DFT results

With DFT (PBE), we obtain for monoclinic Li6MoO8Si (Pm) ((001) biaxial strain, ε = -1.5%) a mean atomic volume of 10.6 Å^3/atom. Calculations on AgVF4 (C2/c) with PBE+U yield a mean atomic volume of 15.5 Å^3/atom. With DFT (PBEsol), we obtain for monoclinic GeNi2Pt2Si3 (Pm) a mean atomic volume of 13.7 Å^3/atom. Calculations on Hf2ZrC3 (I4/mmm) with DFT (PBEsol) yield a mean atomic volume of 12.4 Å^3/atom. With DFT-LDA, we obtain for orthorhombic MgSiAs2 (magnesium silicon arsenide) (Pna21) a mean atomic volume of 23.1 Å^3/atom. With DFT (PBE), we obtain for monoclinic GeO12Si4Sn (C2) a mean atomic volume of 13.9 Å^3/atom. Calculations on hexagonal BeF2 (beryllium fluoride) (P6222) with PET-OMat-S (machine-learned potential) yield a mean atomic volume of 12.6 Å^3/atom. When BeF2 (P6222) is measured, the volume is 12.43 Å³/atom (diffraction). With MACE-MPA-0 (machine-learned potential), we obtain for trigonal GeO8Si2Sn (P3m1) a mean atomic volume of 20.7 Å^3/atom.